Computed values

formula  space group  system  theory  remark  result  measured
cubic YIn  Pm-3m, no. 221  cell parameters taken from YAg  vdW-DF2  -  density of states within about 0.2 eV of the Fermi energy 0.498 states/eV per atom; average Fermi velocity 3.946 10⁵ m/s  -
tetragonal ZrNbCN  P4/mmm, no. 123  -  BEEF-vdW  -  lowest optical phonon frequency at Γ (imaginary shown as negative) 189.4 cm⁻¹  -
trigonal Pt2CuAl2  P3m1, no. 156  -  r²SCAN  -  electrical resistivity at 300 K 14.6 μΩ-cm  -
tetragonal CdPbP2  I-42d, no. 122  cell parameters taken from CdGeP2  PBEsol+D3  doubtful: the gap is so narrow that the bands may be crossed or inverted  computed Eg^dir 0.070 eV  -
PtS  P42/mmc  -1.6% biaxial strain in the (110) plane  PET-OMat-S (machine-learned potential)  -  lowest optical phonon frequency at Γ (imaginary shown as negative) 104.6 cm⁻¹  -
hexagonal HfZrCSe  P-6m2, no. 187  cell parameters taken from HfZrCS  vdW-DF-C09  -  computed VBM–CBM gap 0.00 eV  -
tetragonal Zn2GeO4  I-42d, no. 122  at 9 GPa  r2SCAN+D3(BJ)-ATM  -  average volume per atom 11.0 Å³/atom  Zn2GeO4 (R-3) at ambient pressure: volume = 13.41 Å³/atom (diffraction)
orthorhombic PTaO4  Amm2, no. 38  -  r²SCAN  -  total (electronic + ionic) dielectric constant 25.2  -
tetragonal Sc3NiAu2  P4/mmm, no. 123  -  PBEsol+DMFT  -  highest long-lived on-site d-electron moment in the paramagnetic (PM) phase 0.084 Bohr magnetons; maximum equal-time d-shell moment 1.014 Bohr magnetons; effective mass enhancement 1.073  -
triclinic Ag2AlAsS4  P1, no. 1  under biaxial strain of +0.8% in the (001) plane  GGA-PBEsol  -  computed Eg^dir 1.286 eV  -
tetragonal Cs2Na2Mg4As3P  I4mm, no. 107  -  GGA-PBEsol  doubtful  total (electronic + ionic) dielectric constant 14.2  -
tetragonal SrMgAsBr  P4/nmm, no. 129  cell parameters taken from BaMgAsBr  r²SCAN  without LO-TO splitting  ω_max(Γ) 259 cm⁻¹  -
hexagonal SrCu2Si  P6_3/mmc, no. 194  cell parameters taken from CaCu2Si  HSE06  -  computed VBM–CBM gap 0.00 eV  -
rhombohedral CaIn2As2  R-3m, no. 166  -  r2SCAN0  -  computed VBM–CBM gap 1.14 eV  -
monoclinic Na2Al2STeSe2  C2, no. 5  -  r²SCAN  -  theoretical density 3.225 g cm⁻³; average distance from each atom to its closest neighbor 2.466 Å; length of lattice vector a 11.38 Å; cell length b 6.623 Å; lattice parameter c 6.723 Å; conventional-cell β 122.0 °  -
tetragonal ordered In0.8Al0.2N  I-4m2, no. 119  -  GGA-PBEsol  -  formation energy -0.24 eV/atom  -
monoclinic Pd5Al  C2/m, no. 12  cell parameters taken from Pd5Sn  GGA-PBEsol  -  lowest optical phonon frequency at Γ (imaginary shown as negative) 71.85 cm⁻¹  -
monoclinic La4S2TeSeH4  C2/m, no. 12  under biaxial strain of +0.75% in the (010) plane  SevenNet-0 (machine-learned potential)  -  elastic strain energy 0.814 meV per atom; direction-averaged in-plane stress σip (positive for tension) 0.895 GPa  -
tetragonal MoPt2Ni  P4/mmm, no. 123  -  AM05  doubtful: it includes the strain energy of another functional's geometry  formation energy -0.24 eV/atom  -
tetragonal Ti2HfBi  P4/mmm, no. 123  -  LDA  -  density of states within about 0.2 eV of the Fermi energy 1.139 states/eV per atom; average Fermi velocity 2.276 10⁵ m/s  -
rhombohedral ordered ScTe0.5S0.5  R3m, no. 160  -  PET-OMat-S (machine-learned potential)  -  formation energy -1.53 eV/atom  -
trigonal Pt3Se4Te2  P3m1, no. 156  -  HSEsol  -  computed VBM–CBM gap 0.00 eV  -
rhombohedral CdHfO3  R-3, no. 148  -  SevenNet-l3i5 (machine-learned potential)  -  formation energy -2.54 eV/atom  -
trigonal SrCa2As2  P-3m1, no. 164  under biaxial strain of -1.2% in the (0001) plane  GGA-PBEsol  without LO-TO splitting  ω_max(Γ) 222 cm⁻¹  -